Computed values

According to PET-OMAD-S (machine-learned potential), tetragonal LiBeP (P4/nmm) ((001) in-plane biaxial strain of +1%) has a cell volume per atom of 13.0 A^3/atom. In experiments on unstrained LiBeP (P4/nmm), the volume is 13.15 Å³/atom (diffraction).